Calculated properties

When chromium vanadium oxide (CrVO3) (R3c, No. 161) ((0001) biaxial strain, ε = +1%) is calculated with PBEsol, the lattice constant a is 4.866 Å, the c-axis lattice parameter is 13.79 Å, the density is 5.316 g/cm3, the mean nearest-neighbor separation is 1.943 Å, the minimum first-shell coordination distance d_min of V is 1.941 Å and the d_max from V to its first coordination shell is 2.010 Å.

We ran PBE on LaYAlGaO6 (R3, No. 146) ((0001) biaxial strain, ε = +1.5%) and found that its lattice constant a is 5.538 Å, its c-axis lattice parameter is 13.11 Å, its density is 6.014 g/cm3, its mean nearest-neighbor separation is 2.029 Å, its minimum first-shell coordination distance d_min of La is 2.401 Å and its d_max from La to its first coordination shell is 2.401 Å.

We ran PBE on Ge2BiSbTeSe4 (Cm) (-3.6% biaxial strain in the (100) plane) and found that its lattice constant a is 13.57 Å, its lattice constant b is 5.642 Å, its c-axis lattice parameter is 9.062 Å, its density is 5.989 g/cm3, its mean nearest-neighbor separation is 2.670 Å and its minimum first-shell coordination distance d_min of Ge is 2.551 Å.

When mercury zinc sulfide (HgZnS2) (P3m1, No. 156) (at p = 2 GPa) is calculated with LDA, the lattice constant a is 3.866 Å, the c-axis lattice parameter is 32.50 Å, the density is 6.517 g/cm3, the mean nearest-neighbor separation is 2.350 Å, the minimum first-shell coordination distance d_min of Zn is 2.265 Å and the d_max from Zn to its first coordination shell is 2.335 Å.

We ran PBEsol on CdHgSTe (P3m1) (-2% biaxial strain in the (0001) plane) and found that its lattice constant a is 4.285 Å, its c-axis lattice parameter is 7.290 Å, its density is 6.770 g/cm3, its mean nearest-neighbor separation is 2.590 Å, its minimum first-shell coordination distance d_min of Te is 2.748 Å and its d_max from Te to its first coordination shell is 2.796 Å.

When Fe2PtPd3Ni2 (Amm2) (+2.4% uniaxial strain along [010]) is calculated with PBEsol, the lattice constant a is 3.623 Å, the lattice constant b is 7.712 Å, the c-axis lattice parameter is 7.496 Å, the density is 11.79 g/cm3, the mean nearest-neighbor separation is 2.570 Å and the minimum first-shell coordination distance d_min of Pd is 2.571 Å.

When copper manganese phosphide (CuMnP) (P4/nmm, No. 129) is calculated with PBE, the lattice constant a is 3.488 Å, the c-axis lattice parameter is 6.169 Å, the density is 6.614 g/cm3, the mean nearest-neighbor separation is 2.310 Å, the minimum first-shell coordination distance d_min of Mn is 2.247 Å and the d_max from Mn to its first coordination shell is 2.247 Å.

When monoclinic aluminium niobate (C2/m, No. 12) is calculated with PBE, the lattice constant a is 12.26 Å, the lattice constant b is 3.796 Å, the c-axis lattice parameter is 6.542 Å, the density is 4.212 g/cm3, the mean nearest-neighbor separation is 1.876 Å and the β (conventional cell) is 107.8 deg. Experiment gives it a = 12.156, b = 3.735, c = 6.489 Å (X-ray powder diffraction, on the paper's own axes).

We ran PBEsol on ZrNb5N6 (R32) (at 6 GPa) and found that its lattice constant a is 5.144 Å, its c-axis lattice parameter is 16.39 Å, its density is 8.482 g/cm3, its mean nearest-neighbor separation is 2.170 Å, its minimum first-shell coordination distance d_min of Nb is 2.158 Å and its d_max from Nb to its first coordination shell is 2.197 Å.

We ran PBE on tetragonal Nb5Ge3 ((110) biaxial strain, ε = -3%) and found that its lattice constant a is 6.681 Å, its c-axis lattice parameter is 11.70 Å, its density is 8.694 g/cm3, its mean nearest-neighbor separation is 2.601 Å, its minimum first-shell coordination distance d_min of Ge is 2.513 Å and its d_max from Ge to its first coordination shell is 2.925 Å. Experimentally, unstrained Nb5Ge3 (W5Si3 type, I4/mcm) has a = 10.146, c = 5.136 Å and a density of 8.55 g/cm³ (X-ray density).

We ran PBE+U on barium strontium vanadium oxide (BaSrV3O9) (Cc, No. 9) and found that its lattice constant a is 7.800 Å, its lattice constant b is 16.63 Å, its c-axis lattice parameter is 7.135 Å and its β (conventional cell) is 119.7 deg.

We ran PBE+D3(BJ) on ReSSe (P63mc) (at 3 GPa) and found that its lattice constant a is 3.095 Å, its c-axis lattice parameter is 12.31 Å, its density is 9.667 g/cm3, its mean nearest-neighbor separation is 2.432 Å, its minimum first-shell coordination distance d_min of Se is 2.570 Å and its d_max from Se to its first coordination shell is 2.570 Å.

When sodium tetrathiostannate (Na4SnS4) (P-421c, No. 114) (+2% strain applied along the [110] axis) is calculated with PBE, the lattice constant a is 8.011 Å, the c-axis lattice parameter is 6.962 Å, the density is 2.519 g/cm3, the mean nearest-neighbor separation is 2.602 Å, the minimum first-shell coordination distance d_min of S is 2.430 Å and the d_max from S to its first coordination shell is 2.430 Å. Experiment gives unstrained Na4SnS4 (P-421c) a = 7.842 Å (single crystal, 296 K, single-crystal X-ray diffraction). Experiment gives unstrained Na4SnS4 (tetragonal, P-421c) a density of 2.64 g/cm³.

We ran PBE on NiPtGeSi (Pm, No. 6) and found that its lattice constant a is 5.491 Å, its lattice constant b is 3.567 Å, its c-axis lattice parameter is 5.998 Å, its density is 10.02 g/cm3, its mean nearest-neighbor separation is 2.400 Å and its β (conventional cell) is 90.29 deg.

We ran PBE on NiAs-type PtSb (P63/mmc, No. 194) and found that its lattice constant a is 4.227 Å, its c-axis lattice parameter is 5.537 Å, its density is 12.28 g/cm3, its mean nearest-neighbor separation is 2.787 Å, its minimum first-shell coordination distance d_min of Sb is 2.806 Å and its d_max from Sb to its first coordination shell is 2.806 Å. In the lab, it shows a = 4.126, c = 5.481 Å (NiAs type, 298 K).

We ran PBEsol on FePt2Ni5 intermetallic (P4/mmm, No. 123) and found that its lattice constant a is 5.109 Å, its c-axis lattice parameter is 3.609 Å, its density is 13.04 g/cm3, its mean nearest-neighbor separation is 2.548 Å, its minimum first-shell coordination distance d_min of Ni is 2.544 Å and its d_max from Ni to its first coordination shell is 2.564 Å.

We ran PBEsol on tantala (Ta2O5) (Cmmm, No. 65) ((001) biaxial strain, ε = -0.5%) and found that its lattice constant a is 3.826 Å, its lattice constant b is 12.95 Å, its c-axis lattice parameter is 3.868 Å, its density is 7.657 g/cm3, its mean nearest-neighbor separation is 1.930 Å and its minimum first-shell coordination distance d_min of Ta is 1.894 Å. In the lab, unstrained Ta2O5 (phase not stated) shows a density of 8.02 g/cm³.

When Sb2MnFeO6 (R3, No. 146) is calculated with PBEsol, the lattice constant a is 5.524 Å, the c-axis lattice parameter is 13.64 Å, the density is 6.221 g/cm3 and the mean nearest-neighbor separation is 1.958 Å.

When TiMo intermetallic (Cmmm, No. 65) is calculated with PBE, the lattice constant a is 3.174 Å, the lattice constant b is 4.667 Å, the c-axis lattice parameter is 4.305 Å, the density is 7.489 g/cm3, the mean nearest-neighbor separation is 2.674 Å and the minimum first-shell coordination distance d_min of Ti is 2.674 Å.

When NbTaS2Se2 (P3m1, No. 156) ((0001) biaxial strain, ε = -1.5%) is calculated with PBE+D3(BJ), the lattice constant a is 3.312 Å, the c-axis lattice parameter is 12.33 Å, the density is 7.032 g/cm3, the mean nearest-neighbor separation is 2.495 Å, the minimum first-shell coordination distance d_min of S is 2.444 Å and the d_max from S to its first coordination shell is 2.451 Å.

We ran rev-vdW-DF2 on IF3 (Cmc21) (remark: doubtful) and found that its lattice constant a is 5.307 Å and its lattice constant b is 7.846 Å.

We ran PBE+U on europium rhodium thallium silicide (EuRhTl2Si2) (Imma, No. 74) and found that its lattice constant a is 8.231 Å, its lattice constant b is 8.837 Å and its c-axis lattice parameter is 8.089 Å.

We ran PBEsol on indium aluminum zinc oxide (InAlZnO4) (R3m, No. 160) and found that its lattice constant a is 3.259 Å, its c-axis lattice parameter is 25.66 Å, its density is 5.725 g/cm3 and its mean nearest-neighbor separation is 1.948 Å.

When Ti4VCN4 (Immm, No. 71) is calculated with r2SCAN, the lattice constant a is 2.990 Å, the lattice constant b is 4.215 Å, the c-axis lattice parameter is 14.99 Å, the density is 5.456 g/cm3, the mean nearest-neighbor separation is 2.104 Å and the minimum first-shell coordination distance d_min of N is 2.108 Å.

When tantalum niobium phosphide (TaNb2P3) (Fdd2, No. 43) ((001) biaxial strain, ε = -0.75%) is calculated with PBEsol, the lattice constant a is 4.655 Å, the lattice constant b is 13.96 Å, the c-axis lattice parameter is 11.37 Å, the density is 8.266 g/cm3, the mean nearest-neighbor separation is 2.511 Å and the minimum first-shell coordination distance d_min of P is 2.511 Å.

When calcite-type gallium borate ((0001) biaxial strain, ε = +3%) is calculated with PBE, the lattice constant a is 4.771 Å, the c-axis lattice parameter is 14.14 Å, the density is 4.594 g/cm3, the mean nearest-neighbor separation is 1.532 Å, the minimum first-shell coordination distance d_min of B is 1.400 Å and the d_max from B to its first coordination shell is 1.400 Å. Experimentally, unstrained GaBO3 (R-3c) has a = 4.566, c = 14.176 Å (100 K, diffraction).

When corundum-type gallium(III) oxide is calculated with r2SCAN, the lattice constant a is 4.985 Å, the c-axis lattice parameter is 13.44 Å, the density is 6.457 g/cm3, the mean nearest-neighbor separation is 1.925 Å, the minimum first-shell coordination distance d_min of Ga is 1.925 Å and the d_max from Ga to its first coordination shell is 2.073 Å. When it is measured, a = 4.982, c = 13.433 Å (powder) and the density is 6.44 g/cm³ (alpha).

When AlB3N3P (Cm) is calculated with PBE+D3(BJ), the lattice constant a is 13.54 Å, the lattice constant b is 2.789 Å, the c-axis lattice parameter is 4.999 Å, the density is 2.496 g/cm3, the mean nearest-neighbor separation is 1.548 Å and the β (conventional cell) is 111.1 deg.

We ran PBE+D3(BJ) on SnReSSe3 (P3m1, No. 156) ((0001) biaxial strain, ε = -1%) and found that its lattice constant a is 3.479 Å, its c-axis lattice parameter is 12.25 Å, its density is 7.423 g/cm3, its mean nearest-neighbor separation is 2.587 Å, its minimum first-shell coordination distance d_min of S is 2.427 Å and its d_max from S to its first coordination shell is 2.427 Å.

We ran PBE on barium strontium hafnium oxide (BaSrHf2O6) (P4/mmm, No. 123) (+2% strain applied along the [010] axis) and found that its lattice constant a is 4.198 Å, its c-axis lattice parameter is 8.314 Å, its density is 7.686 g/cm3, its mean nearest-neighbor separation is 2.249 Å, its minimum first-shell coordination distance d_min of Hf is 2.050 Å and its d_max from Hf to its first coordination shell is 2.107 Å.

When GeSi5N8 (I-4, No. 82) is calculated with PBE, the lattice constant a is 6.539 Å, the c-axis lattice parameter is 6.588 Å, the density is 3.832 g/cm3 and the mean nearest-neighbor separation is 1.759 Å.

We ran PBEsol on bcc tantalum metal (at p = 8 GPa) and found that its lattice constant a is 3.242 Å, its density is 17.63 g/cm3, its mean nearest-neighbor separation is 2.808 Å, its minimum first-shell coordination distance d_min of Ta is 2.808 Å, its d_max from Ta to its first coordination shell is 2.808 Å and its (V − V_0)/V_0 is -3.497 %. When Ta (Im-3m) at ambient pressure is measured, the density is 16.6 g/cm³ (bulk). When Ta (bcc, Im-3m) at ambient pressure is measured, a = 3.3 Å (bulk).